{"compound": "bismuthinite (bismuth sulphide)", "system": "uniaxial strain ∥ [001]: -1%", "method": "HSE06+D3(BJ)", "calculated minimum direct energy gap [eV]": 2.016, "lab value": "Bi2S3 (Pnma): smallest direct gap = 1.7 eV (electrodeposited film)"}
{"compound": "Cr3Co", "space_group": "No. 223", "method": "PBEsol", "compression modulus [GPa]": 276}
{"compound": "C6H8N2O2", "space_group": "No. 14", "system": "biaxially strained by +2.4% in the (001) plane", "method": "r²SCAN+D3(BJ)", "lattice parameter along the a axis [Å]": 4.053, "lattice parameter b [Å]": 9.103, "c-axis lattice parameter [Å]": 8.634, "crystal density [g/cm3]": 1.494, "mean nearest-neighbour distance [Å]": 1.163, "smallest first-neighbour distance of nitrogen [Å]": 1.286, "lab value": "C6H8N2O2 (P21/c): a = 3.997, b = 8.918, c = 8.925 Å (single crystal, 173 K, single-crystal X-ray diffraction, on the paper's own axes)"}
{"compound": "Ag2Al2S3Te", "space_group": "No. 5", "system": "uniaxial strain ∥ [001]: +0.8%", "method": "PBE0", "calculated minimum direct energy gap [eV]": 3.316}